Relaxed structures from a DFT study of W on Si's site in ZrSiO4 (I41/amd)

They can include metastable forms and reference structures, such as a clean host or a free molecule. Learned potentials proposed many of the starting structures, and made any amorphous part.

A periodic cell (O168Si41WZr42, charge -2, atomic moments summing to 1.7 μB), relaxed in r2SCAN with forces of up to 0.11 eV/Å left:
252
Lattice="-13.2452 0 5.988 -6.6226 -13.2452 0 3.3113 3.3113 14.9701" pbc="T T T"
O -4.532 -8.268 0.302
Si -3.307 -4.969 0.756
O -6.642 -10.308 0.996
O -3.304 -6.188 1.829
O -3.283 -3.744 1.823
O -9.893 -12.796 1.871
Si -6.618 -4.961 2.244
Zr -3.234 -1.64 2.277
W -6.356 -11.564 2.415
O -7.85 -8.303 2.676
O -5.418 -8.264 2.652
O -5.372 -1.646 2.679
O -1.123 -1.447 2.654
O -12.021 -11.586 3.325
O -7.84 -4.968 3.311
O -5.395 -4.962 3.311
O -7.852 -11.438 3.548
Si -6.624 -8.292 3.748
Zr -9.931 -4.978 3.733
Zr -3.304 -4.983 3.741
Si -6.601 -1.655 3.739
Zr -9.938 -11.589 3.814
O -9.9 -2.889 4.129
O -9.972 -9.497 4.182
O -9.934 -7.064 4.175
O -3.312 -7.077 4.171
O -3.274 -2.874 4.158
O -3.309 -0.44 4.227
O -13.253 -9.505 4.813
O -13.249 -7.066 4.815
O -6.628 -7.049 4.8
O -6.62 -2.883 4.803
O -6.626 -0.436 4.811
O -6.614 -9.473 4.863
O -0.562 -0.528 5.097
Zr -13.261 -11.598 5.247
Zr -13.247 -4.975 5.24
Zr -6.62 -4.973 5.235
Si -9.911 -1.676 5.208
Zr -6.686 -11.694 5.321
Si -9.949 -8.28 5.253
Si -3.319 -1.687 5.271
O -15.328 -11.614 5.644
O -17.73 -11.527 5.574
O -11.204 -11.595 5.701
O -11.149 -4.974 5.66
O -8.712 -4.985 5.652
O -4.523 -4.972 5.654
O -2.085 -4.946 5.662
O -8.786 -11.558 5.763
O -15.338 -8.283 6.304
O -11.169 -8.283 6.322
O -8.734 -8.292 6.328
O -4.535 -8.285 6.319
O -11.131 -1.738 6.258
O -8.701 -1.672 6.284
O -4.575 -1.669 6.304
O -2.192 -1.826 6.432
Si -16.559 -11.596 6.699
Zr -13.257 -8.291 6.746
Zr -6.631 -8.305 6.734
Si -9.926 -4.99 6.73
Si -3.308 -4.978 6.731
Zr -13.197 -1.662 6.734
Zr -6.637 -1.657 6.741
Si -10.008 -11.595 6.798
O -19.5 -12.848 6.982
O -13.277 -3.776 7.125
O -13.287 -10.375 7.169
O -6.651 -10.379 7.208
O -13.252 -6.199 7.168
O -6.626 -6.201 7.153
O -6.623 -3.765 7.153
O -6.668 0.433 7.172
O 0.022 0.403 7.281
O -9.992 0.397 7.733
O -16.563 -10.369 7.751
O -9.938 -6.208 7.802
O -3.3 -6.208 7.79
O -9.893 -3.779 7.806
O -3.359 -3.788 7.837
O -3.373 0.417 7.849
O -10.014 -10.376 7.866
Zr -16.571 -8.312 8.236
Zr -3.32 -8.293 8.219
Si -13.243 -4.962 8.224
Si -6.628 -4.985 8.226
Zr -9.951 -1.695 8.212
Si -13.336 -11.592 8.257
Zr -9.945 -8.287 8.252
Zr -3.342 -1.684 8.263
Si -0.025 1.659 8.287
O -11.99 -1.858 8.594
O -7.842 -1.7 8.639
O -14.475 -8.267 8.66
O -12.036 -8.269 8.665
O -7.857 -8.286 8.673
O -5.409 -8.286 8.668
O -5.419 -1.666 8.669
O -1.24 -1.679 8.699
O -14.555 -11.588 9.316
O -12.09 -11.595 9.313
O -12.016 -4.967 9.286
O -7.842 -4.988 9.305
O -5.412 -4.988 9.301
O -14.455 -4.934 9.307
O -1.256 1.659 9.347
O 1.195 1.685 9.356
Zr -16.913 -11.688 9.638
Si -6.632 -8.284 9.736
Si -13.258 -8.248 9.737
Zr -9.932 -4.975 9.726
Zr -3.319 -4.977 9.716
Si -6.646 -1.666 9.732
Si -0.002 -1.66 9.742
O -12.251 0.27 9.685
Si -13.12 -1.348 9.761
Zr -3.371 1.647 9.765
O -16.627 -9.529 10.126
O -3.319 -7.061 10.142
O -9.822 -0.5 10.116
O -9.94 -9.501 10.181
O -9.93 -7.065 10.164
O -9.917 -2.923 10.181
O -3.325 -2.884 10.168
O -3.324 -0.439 10.18
O -13.251 -9.47 10.807
O -6.636 -9.497 10.819
O -6.625 -7.065 10.81
O -13.252 -7.02 10.797
O -6.636 -2.887 10.803
O -13.122 -2.757 10.764
O -6.645 -0.453 10.81
O -0.003 -0.439 10.816
Zr -13.339 -11.584 11.203
Si -16.577 -8.323 11.21
Si -9.931 -8.277 11.244
Si -3.319 -8.282 11.212
Zr -6.627 -4.975 11.224
Zr -13.228 -4.865 11.194
Si -9.926 -1.673 11.221
Si -3.319 -1.663 11.24
Zr -0.02 1.655 11.249
O -11.153 -4.978 11.647
O -4.536 -4.946 11.626
O -2.088 -4.94 11.621
O 2.085 1.623 11.64
O -17.81 -11.584 11.661
O -15.326 -11.599 11.728
O -8.711 -4.99 11.659
O -4.562 1.655 11.66
O -2.115 1.652 11.676
O -15.35 -8.32 12.282
O -11.149 -8.269 12.312
O -8.711 -8.277 12.32
O -4.539 -8.283 12.281
O -8.725 -1.679 12.32
O -4.537 -1.661 12.31
O -2.096 -1.657 12.309
O -11.163 -1.593 12.279
Si -16.58 -11.591 12.72
Zr -13.252 -8.266 12.705
Zr -6.614 -8.287 12.742
Si -9.937 -4.973 12.722
Si -3.31 -4.945 12.689
Zr -13.31 -1.67 12.737
Zr -6.634 -1.653 12.725
Zr -0.001 -1.658 12.731
Si -3.345 1.658 12.733
O -13.243 -6.191 13.14
O -13.245 -3.758 13.131
O -6.63 -3.753 13.144
O -13.24 -10.357 13.152
O -6.617 -10.379 13.158
O -6.612 -6.195 13.157
O -6.62 0.426 13.157
O 0.002 0.432 13.169
O -3.306 -6.176 13.719
O -16.6 -10.377 13.807
O -9.944 -10.368 13.808
O -9.935 -6.186 13.802
O -9.949 -3.749 13.788
O -3.313 -3.732 13.772
O -9.977 0.442 13.814
O -3.322 0.439 13.809
Zr -9.927 -8.276 14.232
Zr -3.283 -8.284 14.193
Si -13.245 -4.977 14.207
Si -6.629 -4.967 14.22
Zr -9.956 -1.65 14.212
Zr -3.318 -1.65 14.228
Si -6.62 1.66 14.21
Si 0.015 1.654 14.242
O -14.469 -8.276 14.635
O -12.02 -8.273 14.645
O -7.854 -1.666 14.648
O -5.409 -1.665 14.647
O -7.824 -8.287 14.675
O -5.387 -8.322 14.654
O -12.022 -1.684 14.671
O -1.221 -1.651 14.657
O -14.466 -4.964 15.277
O -12.028 -4.964 15.287
O -7.848 -4.974 15.292
O -5.411 -4.95 15.288
O -7.843 1.655 15.283
O -5.401 1.656 15.291
O -1.202 1.67 15.313
O 1.239 1.657 15.308
Si -13.248 -8.279 15.703
Si -6.591 -8.285 15.743
Zr -9.933 -4.964 15.716
Zr -3.314 -4.959 15.672
Si -6.631 -1.667 15.714
Zr -9.946 1.648 15.715
Zr -3.291 1.663 15.731
O -16.559 -9.506 16.136
O -9.923 -9.492 16.146
O -9.926 -7.055 16.146
O -9.931 -2.885 16.143
O -3.316 -2.859 16.134
O -9.936 -0.445 16.142
O -3.306 -0.425 16.148
O -13.248 -9.5 16.773
O -13.25 -7.056 16.773
O -6.594 -7.057 16.804
O -13.244 -2.877 16.806
O -6.625 -2.883 16.793
O -6.625 -0.444 16.779
Si -9.922 -8.274 17.219
Zr -13.243 -4.964 17.204
Zr -6.617 -4.98 17.222
Si -9.933 -1.665 17.213
Zr -6.615 1.65 17.194
O -11.15 -4.967 17.634
O -8.714 -4.97 17.641
O -8.711 1.632 17.621
O -4.509 1.66 17.629
O -15.332 -8.281 18.252
O -11.152 -8.276 18.275
O -11.154 -1.666 18.284
O -8.71 -1.666 18.282
Zr -13.239 -8.276 18.685
Si -9.934 -4.973 18.713
Si -9.935 1.631 18.693
O -13.227 -6.175 19.11
O -13.245 -3.744 19.133
O -6.617 2.864 19.114
O -9.951 2.863 19.728
O -9.932 0.41 19.76
Si -13.241 -4.968 20.2
O -12.032 -1.673 20.627

A periodic cell (O168Si41WZr42, charge -4), relaxed in r2SCAN:
252
Lattice="-13.2452 0 5.988 -6.6226 -13.2452 0 3.3113 3.3113 14.9701" pbc="T T T"
O -4.517 -8.362 0.32
Si -3.303 -5.006 0.763
O -6.466 -12.828 0.988
O -6.792 -10.297 0.983
O -9.91 -12.797 1.837
O -3.32 -6.223 1.831
O -3.276 -3.76 1.812
Si -6.619 -4.969 2.241
Zr -3.19 -1.646 2.26
W -6.272 -11.627 2.527
O -1.137 -1.394 2.6
O -7.87 -8.286 2.697
O -5.444 -8.041 2.658
O -5.361 -1.655 2.666
O -12.023 -11.588 3.32
O -7.843 -4.968 3.312
O -5.404 -4.959 3.318
O -7.943 -11.328 3.475
Si -6.626 -8.241 3.743
Zr -9.93 -4.977 3.738
Zr -3.29 -5.001 3.73
Si -6.583 -1.657 3.731
Zr -9.901 -11.578 3.783
O -9.895 -2.89 4.139
O -10.002 -9.481 4.18
O -9.937 -7.05 4.186
O -3.319 -7.045 4.199
O -3.262 -2.883 4.155
O -3.281 -0.443 4.189
O -13.256 -9.498 4.82
O -6.548 -9.464 4.817
O -13.202 -7.053 4.81
O -6.672 -7.039 4.841
O -6.616 -2.879 4.802
O -6.588 -0.442 4.804
O -0.083 -0.512 4.982
Zr -13.238 -11.596 5.219
Zr -6.619 -4.965 5.239
Si -9.909 -1.672 5.214
Si -3.294 -1.676 5.241
Zr -6.726 -11.641 5.305
Si -9.952 -8.274 5.254
Zr -13.243 -4.98 5.253
O -15.294 -11.749 5.549
O -11.202 -11.595 5.698
O -17.697 -11.481 5.661
O -11.145 -4.955 5.661
O -8.712 -4.965 5.662
O -4.546 -4.96 5.675
O -2.106 -4.992 5.681
O -8.794 -11.589 5.758
O -11.163 -8.266 6.334
O -8.724 -8.307 6.319
O -4.516 -8.278 6.326
O -15.304 -8.15 6.261
O -11.131 -1.709 6.265
O -8.69 -1.658 6.281
O -4.54 -1.684 6.293
O -2.132 -1.68 6.369
Si -16.434 -11.56 6.7
Zr -6.615 -8.301 6.729
Si -9.928 -4.964 6.738
Si -3.322 -4.979 6.74
Zr -13.219 -1.663 6.686
Zr -6.616 -1.65 6.733
Si -10.013 -11.597 6.792
Zr -13.273 -8.279 6.762
O -13.26 -3.755 7.149
O -13.23 -10.382 7.168
O -6.636 -10.356 7.221
O -13.22 -6.177 7.164
O -6.628 -6.199 7.168
O -6.632 -3.754 7.161
O -6.635 0.428 7.162
O -0.006 0.389 7.238
O -15.973 -10.299 7.575
O -9.913 0.45 7.748
O -9.929 -6.192 7.801
O -3.329 -6.195 7.82
O -3.319 -3.769 7.826
O -9.915 -3.748 7.806
O -9.995 -10.372 7.854
O -3.38 0.426 7.855
Si -13.288 -11.602 8.249
Zr -16.617 -8.438 8.24
Zr -9.948 -8.28 8.244
Zr -3.307 -8.289 8.243
Si -13.239 -4.954 8.245
Si -6.632 -4.977 8.231
Zr -3.299 -1.667 8.239
Zr -9.948 -1.636 8.217
Si -0.019 1.632 8.251
O -18.037 -10.478 8.635
O -14.468 -8.239 8.645
O -7.831 -1.665 8.649
O -11.981 -1.646 8.611
O -12.031 -8.284 8.676
O -7.851 -8.276 8.668
O -5.402 -8.277 8.669
O -5.395 -1.67 8.656
O -1.241 -1.695 8.692
O -14.471 -11.67 9.349
O -12.044 -11.595 9.309
O -14.467 -4.979 9.299
O -12.005 -4.972 9.292
O -7.846 -4.982 9.308
O -5.41 -4.977 9.299
O -1.242 1.65 9.331
O 1.201 1.658 9.331
Si -13.053 -0.608 9.363
Zr -16.759 -11.599 9.71
Si -13.268 -8.272 9.738
Si -6.627 -8.285 9.732
Zr -9.952 -4.965 9.734
Zr -3.314 -4.976 9.725
Si -6.619 -1.667 9.723
Si 0.003 -1.68 9.72
Zr -3.347 1.647 9.758
O -9.948 -0.491 10.13
O -16.437 -9.477 10.192
O -9.93 -9.504 10.174
O -9.926 -7.067 10.158
O -3.31 -7.067 10.165
O -9.9 -2.917 10.166
O -3.318 -2.884 10.162
O -3.316 -0.444 10.175
O -13.263 -9.514 10.794
O -6.63 -9.505 10.804
O -13.247 -7.081 10.825
O -6.62 -7.065 10.805
O -6.622 -2.891 10.79
O -6.598 -0.465 10.814
O 0.001 -0.458 10.8
O -13.236 -2.972 10.972
Si -16.531 -8.265 11.243
Si -9.925 -8.28 11.235
Si -3.303 -8.288 11.239
Zr -6.627 -4.974 11.219
Si -9.931 -1.683 11.216
Si -3.311 -1.667 11.236
Zr -6.686 1.643 11.207
Zr -0.012 1.638 11.222
Zr -13.245 -4.863 11.261
O -4.535 -4.933 11.625
O -2.092 -4.939 11.628
O 2.09 1.622 11.632
O -17.802 -11.577 11.656
O -15.325 -11.621 11.718
O -11.132 -4.996 11.66
O -8.698 -4.985 11.668
O -4.547 1.647 11.66
O -2.103 1.643 11.666
O -15.335 -8.26 12.344
O -11.138 -8.289 12.309
O -8.703 -8.277 12.304
O -4.536 -8.286 12.287
O -11.118 -1.675 12.32
O -8.702 -1.664 12.29
O -4.528 -1.672 12.307
O -2.088 -1.661 12.302
Zr -13.248 -1.771 12.643
Zr -13.241 -8.278 12.705
Zr -6.605 -8.293 12.734
Si -9.925 -4.981 12.73
Si -3.311 -4.936 12.693
Zr -6.626 -1.657 12.719
Zr 0 -1.672 12.724
Si -9.958 1.649 12.719
Si -3.328 1.645 12.73
O -6.625 -10.394 13.133
O -6.632 -3.752 13.136
O -0.007 0.417 13.142
O -13.234 -10.371 13.154
O -13.228 -6.245 13.198
O -6.611 -6.191 13.153
O -6.609 0.42 13.159
O -13.241 -3.798 13.27
O -3.31 -6.177 13.699
O -16.58 -10.379 13.808
O -9.933 -10.377 13.797
O -9.925 -6.199 13.804
O -9.932 -3.765 13.807
O -3.304 -3.733 13.777
O -9.968 0.435 13.81
O -3.313 0.429 13.804
Zr -9.924 -8.284 14.222
Si -6.629 -4.963 14.216
Zr -9.953 -1.662 14.211
Zr -3.31 -1.666 14.239
Si 0.002 1.638 14.214
Si -6.612 1.651 14.214
Zr -3.291 -8.244 14.254
Si -13.238 -5.043 14.269
O -7.84 -8.297 14.65
O -5.423 -8.326 14.616
O -7.85 -1.67 14.644
O -5.411 -1.662 14.641
O -14.464 -8.299 14.662
O -12.009 -8.296 14.659
O -12.004 -1.697 14.67
O -1.214 -1.662 14.655
O -14.465 -5.035 15.327
O -12.017 -5.03 15.34
O -7.852 -4.963 15.282
O -5.421 -4.921 15.287
O -7.837 1.645 15.282
O -5.393 1.65 15.293
O 1.235 1.624 15.262
O -1.204 1.658 15.292
Si -13.237 -8.294 15.718
Si -6.61 -8.281 15.723
Zr -9.927 -4.97 15.728
Zr -3.322 -5.024 15.692
Si -6.63 -1.67 15.712
Zr -9.942 1.643 15.707
Zr -3.278 1.654 15.728
O -9.907 -9.499 16.135
O -9.91 -7.06 16.137
O -9.921 -2.887 16.149
O -3.346 -2.843 16.112
O -9.932 -0.448 16.143
O -16.551 -9.51 16.153
O -3.304 -0.42 16.155
O -13.238 -9.519 16.781
O -13.241 -7.078 16.794
O -6.651 -7.037 16.759
O -13.236 -2.895 16.795
O -6.633 -2.881 16.794
O -6.62 -0.446 16.777
Si -9.912 -8.28 17.207
Zr -13.242 -4.983 17.231
Zr -6.611 -4.984 17.217
Si -9.93 -1.666 17.216
Zr -6.609 1.643 17.199
O -8.711 -4.971 17.638
O -8.709 1.618 17.61
O -4.502 1.663 17.634
O -11.145 -4.95 17.656
O -11.151 -8.278 18.241
O -15.318 -8.286 18.281
O -11.152 -1.675 18.284
O -8.707 -1.658 18.283
Zr -13.234 -8.292 18.706
Si -9.922 -4.967 18.722
Si -9.929 1.634 18.684
O -13.186 -6.182 19.128
O -13.3 -3.754 19.13
O -6.64 2.848 19.102
O -9.929 0.406 19.747
O -9.93 2.862 19.72
Si -13.232 -4.967 20.211
O -12.027 -1.687 20.627

A periodic cell (O168Si41WZr42, charge -3, atomic moments summing to 0.9 μB), relaxed in r2SCAN with forces of up to 0.12 eV/Å left:
252
Lattice="-13.2452 0 5.988 -6.6226 -13.2452 0 3.3113 3.3113 14.9701" pbc="T T T"
O -4.528 -8.255 0.305
Si -3.305 -4.967 0.759
O -6.622 -10.29 0.991
O -3.302 -6.186 1.833
O -3.282 -3.739 1.823
O -9.892 -12.796 1.87
Si -6.615 -4.954 2.245
Zr -3.228 -1.634 2.279
W -6.346 -11.542 2.406
O -7.849 -8.292 2.674
O -5.422 -8.248 2.653
O -5.371 -1.642 2.68
O -1.136 -1.466 2.655
O -12.014 -11.582 3.334
O -7.839 -4.959 3.31
O -5.392 -4.951 3.311
O -7.87 -11.451 3.545
Zr -9.93 -4.969 3.734
Zr -3.3 -4.979 3.743
Si -6.599 -1.651 3.742
Zr -9.914 -11.588 3.828
Si -6.627 -8.275 3.752
O -9.894 -2.886 4.126
O -9.973 -9.486 4.184
O -9.93 -7.057 4.18
O -3.304 -7.065 4.179
O -3.28 -2.873 4.163
O -3.318 -0.444 4.23
O -13.248 -9.499 4.816
O -13.241 -7.062 4.817
O -6.626 -7.024 4.794
O -6.614 -2.879 4.803
O -6.625 -0.431 4.812
O -6.641 -9.444 4.874
O -0.619 -0.561 5.107
Zr -13.247 -4.968 5.244
Zr -6.617 -4.968 5.24
Si -9.908 -1.675 5.21
Zr -6.663 -11.702 5.253
Zr -13.256 -11.594 5.255
Si -9.946 -8.273 5.257
Si -3.322 -1.686 5.278
O -15.322 -11.602 5.634
O -17.724 -11.531 5.57
O -11.207 -11.591 5.714
O -11.147 -4.969 5.665
O -8.711 -4.977 5.655
O -4.521 -4.968 5.658
O -2.084 -4.937 5.668
O -8.788 -11.548 5.759
O -15.332 -8.273 6.304
O -11.17 -8.277 6.323
O -8.736 -8.275 6.337
O -4.535 -8.274 6.318
O -11.13 -1.748 6.254
O -8.694 -1.683 6.28
O -4.583 -1.663 6.306
O -2.207 -1.854 6.447
Si -16.552 -11.599 6.697
Zr -6.63 -8.316 6.728
Si -9.924 -4.98 6.735
Si -3.307 -4.975 6.736
Zr -13.195 -1.653 6.737
Zr -6.642 -1.648 6.748
Si -9.999 -11.593 6.799
Zr -13.257 -8.292 6.753
O -19.502 -12.861 6.982
O -13.279 -3.779 7.122
O -13.283 -10.373 7.175
O -6.642 -10.368 7.209
O -13.25 -6.201 7.172
O -6.628 -6.2 7.154
O -6.621 -3.761 7.157
O -6.669 0.438 7.177
O 0.046 0.387 7.289
O -16.554 -10.356 7.73
O -9.954 0.376 7.697
O -9.937 -6.2 7.805
O -3.293 -6.209 7.789
O -9.889 -3.772 7.812
O -3.371 -3.789 7.847
O -3.359 0.418 7.85
O -10.003 -10.37 7.865
Zr -16.57 -8.318 8.241
Zr -3.319 -8.302 8.218
Si -13.242 -4.961 8.224
Si -6.627 -4.983 8.226
Zr -9.961 -1.673 8.222
Si -13.323 -11.589 8.272
Zr -9.941 -8.284 8.255
Zr -3.342 -1.678 8.264
Si -0.014 1.657 8.268
O -12.001 -1.874 8.585
O -7.843 -1.698 8.642
O -14.474 -8.265 8.666
O -12.032 -8.263 8.669
O -7.851 -8.277 8.678
O -5.406 -8.275 8.673
O -5.418 -1.662 8.673
O -1.24 -1.68 8.703
O -12.05 -11.594 9.299
O -12.013 -4.967 9.284
O -7.841 -4.985 9.306
O -5.411 -4.99 9.302
O -14.454 -4.931 9.308
O -1.245 1.66 9.337
O -14.514 -11.575 9.35
O 1.196 1.692 9.356
Zr -17.118 -11.667 9.574
Si -6.626 -8.279 9.741
Si -13.255 -8.242 9.741
Zr -9.931 -4.96 9.729
Zr -3.316 -4.978 9.717
Si -6.648 -1.663 9.734
Si 0 -1.659 9.743
O -12.313 0.223 9.716
Si -13.137 -1.354 9.766
Zr -3.354 1.652 9.765
O -16.655 -9.518 10.114
O -3.316 -7.059 10.145
O -9.863 -0.486 10.101
O -9.933 -9.491 10.185
O -9.927 -7.056 10.166
O -9.917 -2.917 10.189
O -3.328 -2.88 10.172
O -3.322 -0.44 10.184
O -13.233 -9.46 10.813
O -6.636 -9.491 10.823
O -6.625 -7.058 10.813
O -13.252 -7.011 10.797
O -6.638 -2.887 10.802
O -13.114 -2.77 10.762
O -6.635 -0.455 10.815
O -0.002 -0.439 10.818
Zr -13.342 -11.58 11.194
Si -16.58 -8.324 11.205
Si -9.926 -8.268 11.246
Si -3.314 -8.28 11.215
Zr -6.625 -4.969 11.225
Zr -13.229 -4.857 11.195
Si -3.317 -1.66 11.245
Si -9.937 -1.65 11.213
Zr -0.012 1.657 11.237
O -11.152 -4.976 11.65
O -4.533 -4.94 11.628
O -2.086 -4.934 11.623
O 2.09 1.622 11.639
O -17.784 -11.597 11.659
O -8.709 -4.985 11.663
O -4.552 1.661 11.652
O -2.103 1.658 11.678
O -15.239 -11.591 11.839
O -15.35 -8.33 12.277
O -11.144 -8.255 12.315
O -8.705 -8.266 12.322
O -4.533 -8.278 12.284
O -8.728 -1.656 12.31
O -4.536 -1.663 12.315
O -2.092 -1.654 12.312
O -11.168 -1.594 12.283
Zr -13.251 -8.267 12.707
Zr -6.604 -8.284 12.745
Si -9.936 -4.966 12.724
Si -3.308 -4.941 12.692
Zr -13.319 -1.657 12.736
Zr 0.003 -1.652 12.733
Zr -6.638 -1.64 12.723
Si -9.939 1.653 12.716
Si -3.339 1.663 12.728
O -13.241 -6.188 13.144
O -13.242 -3.757 13.133
O -6.632 -3.748 13.145
O -6.613 -10.374 13.158
O -13.191 -10.344 13.168
O -6.61 -6.189 13.159
O -6.573 0.421 13.175
O 0.006 0.435 13.169
O -3.303 -6.173 13.717
O -16.614 -10.376 13.809
O -9.94 -10.363 13.806
O -9.931 -6.18 13.804
O -9.943 -3.742 13.789
O -3.31 -3.727 13.774
O -9.982 0.444 13.823
O -3.32 0.446 13.807
Zr -9.925 -8.272 14.234
Zr -3.274 -8.288 14.2
Si -13.243 -4.974 14.208
Si -6.625 -4.961 14.221
Zr -9.961 -1.636 14.207
Zr -3.316 -1.642 14.229
Si -6.605 1.665 14.212
Si 0.018 1.658 14.24
O -14.465 -8.274 14.633
O -7.851 -1.666 14.645
O -12.013 -8.258 14.653
O -7.819 -8.281 14.679
O -5.381 -8.314 14.658
O -12.016 -1.696 14.682
O -5.405 -1.674 14.652
O -1.22 -1.648 14.662
O -14.463 -4.959 15.279
O -12.027 -4.96 15.289
O -7.845 -4.97 15.294
O -5.408 -4.942 15.289
O -7.836 1.662 15.277
O -5.394 1.662 15.306
O -1.2 1.674 15.311
O 1.239 1.662 15.306
Si -13.246 -8.273 15.704
Si -6.585 -8.281 15.748
Zr -9.933 -4.957 15.716
Zr -3.309 -4.953 15.67
Si -6.631 -1.666 15.713
Zr -9.949 1.651 15.706
Zr -3.289 1.668 15.73
O -16.555 -9.502 16.139
O -9.912 -9.485 16.149
O -9.922 -2.883 16.146
O -3.312 -2.85 16.135
O -9.93 -0.444 16.145
O -3.304 -0.417 16.15
O -9.913 -7.05 16.15
O -13.24 -9.494 16.775
O -13.249 -7.052 16.776
O -6.589 -7.049 16.804
O -13.247 -2.874 16.811
O -6.626 -2.88 16.795
O -6.624 -0.443 16.777
Si -9.91 -8.269 17.226
Zr -13.242 -4.959 17.208
Zr -6.611 -4.978 17.224
Si -9.93 -1.662 17.214
Zr -6.616 1.654 17.194
O -11.146 -4.964 17.637
O -8.711 -4.965 17.644
O -8.709 1.632 17.618
O -4.507 1.665 17.633
O -15.328 -8.279 18.254
O -11.146 -8.27 18.273
O -11.15 -1.669 18.285
O -8.708 -1.666 18.285
Zr -13.236 -8.275 18.69
Si -9.931 -4.969 18.716
Si -9.932 1.631 18.691
O -13.225 -6.17 19.112
O -13.241 -3.741 19.136
O -6.61 2.866 19.116
O -9.949 2.865 19.721
O -9.93 0.412 19.76
Si -13.238 -4.964 20.203
O -12.031 -1.674 20.63
